We ran r²SCAN on Li2TaNbO6 (C2) (+2% biaxial strain in the (100) plane, other dimensions held) and found that its calculated minimum direct band gap is 4.330 eV.

When ordered Ga0.75Al0.25N (P-43m) ((001) plane strained biaxially by +2%, remaining dimensions unchanged) is calculated with AM05, the calculated minimum direct band gap is 2.042 eV. Experiment gives Ga0.75Al0.25N (alloy, P63mc) a band gap of 3.95 eV (film, 106 nm, 300 K, spectroscopic ellipsometry).

We ran r2SCAN0 on cubic SnTiO3 (Pm-3m) and found that its calculated minimum direct band gap is 3.007 eV.

We ran r²SCAN on sinoite (Si2N2O) (biaxial ε_∥ = -1.2%, (010) plane) and found that its calculated minimum direct band gap is 5.661 eV.

When Zr3Sn3N8 (R3) is calculated with BLYP, the calculated minimum direct band gap is 1.179 eV.

When Mg2ZnO3 (P-3m1) (-0.5% uniaxial strain along [0001]) is calculated with HSE, the calculated minimum direct band gap is 5.097 eV.

We ran HSE on ScInO3 (R32) and found that its calculated minimum direct band gap is 4.750 eV.

We ran PBE0@PBE on Ba3HfZr2O9 (Cmmm) and found that its calculated minimum direct band gap is 6.058 eV.

When ZnAl2SiO6 (P-3m1) (at 4.5 GPa) is calculated with HSE06@PBE, the calculated minimum direct band gap is 2.762 eV.

We ran HSE06@PBE on AlP (F-43m) (fixed AlAs cell) and found that its calculated minimum direct band gap is 3.148 eV. In the lab, unstrained AlP (zincblende, F-43m) shows a smallest direct gap of 3.63 eV (at zone centre, extrapolated to 0 K).

When wurtzite InN (biaxial ε_∥ = +1%, (0001) plane) is calculated with PBE+D3 (remark: doubtful: the gap is so narrow that the bands may be crossed or inverted), the calculated minimum direct band gap is 0.039 eV. In the lab, unstrained InN (P63mc) shows a band gap of 0.69 eV.

We ran GW (G₀W₀@PBE) on Ba2NF (P-3m1) and found that its calculated minimum direct band gap is 2.310 eV.

We ran GW (G₀W₀@PBE) on Li3OCl (Pm-3m) and found that its calculated minimum direct band gap is 7.198 eV.

When ordered Mg0.5Cd0.5Te (P-4m2) is calculated with r2SCANh, the calculated minimum direct band gap is 2.401 eV.

When phenacite-type Ge3N4 (P63/m symmetry prior to optimization) is calculated with PBE+D3(BJ), the calculated minimum direct band gap is 1.971 eV.

When ordered WS1.75Te0.25 (P3m1) ([11-20] axis strained uniaxially by +3%) is calculated with GFN1-xTB (tight binding), the calculated minimum direct band gap is 0.915 eV.

When hexagonal CdTe is calculated with HSE06@PBE, the calculated minimum direct band gap is 1.485 eV. In experiments on CdTe (P63mc), the band gap is 1.47 eV (film, UV-Vis absorption).

We ran HSE06@PBE on Ba2BiNbO6 (I4/m) and found that its calculated minimum direct band gap is 3.527 eV. Experimentally, Ba2BiNbO6 (double perovskite, R-3) has a smallest direct gap of 3.24 eV (film, UV-vis transmission and reflection).

When B1 KBr (2 GPa) is calculated with rSCAN, the calculated minimum direct band gap is 5.160 eV. Experiment gives KBr (rock salt, Fm-3m) at ambient pressure a band gap of 7.4 eV (mostly low-temperature values).

When 1T-SnSe2 (biaxial ε_∥ = -3%, (0001) plane) is calculated with PBEsol0, the calculated minimum direct band gap is 2.376 eV. Measurements on unstrained SnSe2 (CdI2 type, P-3m1) find a smallest direct gap of 1.62 eV (single crystal, 300 K, forbidden direct transitions, optical absorption edge).

We ran HSE06@PBE on GaAl4Sb5 (Cm) and found that its calculated minimum direct band gap is 1.779 eV. Measurements on Al0.8Ga0.2Sb (alloy, F-43m) find a band gap of 1.49 eV (300 K, cast ingot, p-type 8.6e17 to 2.8e18 cm-3, optical).

When Y7AlN8 (Cm) is calculated with r²SCAN, the calculated minimum direct band gap is 1.871 eV.

We ran HSEsol on Ga2ScBN4 (Cm) (fixed Ga2AlBN4 cell) and found that its calculated minimum direct band gap is 3.727 eV.

When InB3N4 (P-43m) is calculated with GW (G₀W₀@PBE), the calculated minimum direct band gap is 4.558 eV.

We ran GW (G₀W₀@PBE) on half-Heusler TiPdSn and found that its calculated minimum direct band gap is 1.548 eV.

When Be3ZnTe4 (R3m) is calculated with LDA, the calculated minimum direct band gap is 2.350 eV.

We ran r²SCAN on Pb4SnS5 (Immm) (+2.25% shear strain between [100] and [001]) and found that its calculated minimum direct band gap is 0.346 eV.

When zinc blende AlAs (F-43m) ([001] axis strained uniaxially by +4.5%) is calculated with HSE06@PBE, the calculated minimum direct band gap is 2.244 eV. Experiment gives unstrained AlAs (F-43m) a smallest direct gap of 3.0 eV (298 K).

When NaTaSe3 (R3c) is calculated with HSE, the calculated minimum direct band gap is 1.094 eV.

We ran PBE0@PBE on orthorhombic GeS and found that its calculated minimum direct band gap is 2.413 eV. In the lab, it shows a smallest direct gap of 1.6 eV (single crystal, room-temperature absorption).

When a sheet of SnGeSSe is calculated with GGA-PBE, the calculated minimum direct band gap is 1.076 eV.

We ran HSE06@PBE on WAs2O7 (P21/c) (+2.4% biaxial strain in the (010) plane) and found that its calculated minimum direct band gap is 4.266 eV.